DFT-r2SCAN run on Zn2Mn3SbO8 (P6_3mc) finished: magnetic moment per atom = 0.00 μB/atom
PET-OMat-S (machine-learned potential) run on Sb2Te3, two-dimensional crystal, uniaxially strained by +0.8% along a shortest lattice vector (remark: without LO-TO splitting) finished: highest optical phonon frequency at Γ = 168 cm^-1
DFT-HSE06 run on MgGeHf2O6 (R3) finished: computed energy band gap = 4.08 eV
DFT-PBE run on LuSc3O6 (R3) finished: computed energy band gap = 4.39 eV
r²SCAN+rVV10 run on Ag4In (P-6m2) finished: mean atomic volume = 18.2 Å^3/atom
DFT-PBEsol run on Ti2RuCu (P4mm) (remark: without LO-TO splitting) finished: highest optical phonon frequency at Γ = 306 cm^-1
HSEsol run on HfSSe, sheet (remark: doubtful) finished: ionisation energy = 6.13 eV
PET-MAD-S 1.6 (machine-learned potential) run on hexagonal close-packed Pt (remark: without LO-TO splitting) finished: highest optical phonon frequency at Γ = 164 cm^-1
DFT-PBEsol run on ordered BaZr0.5Ti0.5O3 (P4/mmm), -2% [110] uniaxial strain finished: lattice parameter a = 5.706 Å, c = 4.121 Å, mass per unit volume = 6.310 g/cm³, mean nearest-neighbor separation = 2.162 Å, smallest first-neighbour distance of titanium = 1.923 Å, longest Ti bond length in the first coordination shell = 2.060 Å
DFT-r2SCAN run on AgCuIn4 (I422), +2% [001] uniaxial strain (remark: without LO-TO splitting) finished: highest optical phonon frequency at Γ = 170 cm^-1
GLLB-SC run on Ga4Al4P7As (P3m1), +1% uniaxial strain along [0001], other dimensions held finished: computed smallest direct gap = 2.136 eV
DFT (LDA) run on antifluorite K2PtBr6, external pressure of 2 GPa finished: mean atomic volume = 25.8 Å^3/atom; vs experiment: K2PtBr6 (Fm-3m) at ambient pressure: volume = 30.80 Å³/atom (diffraction)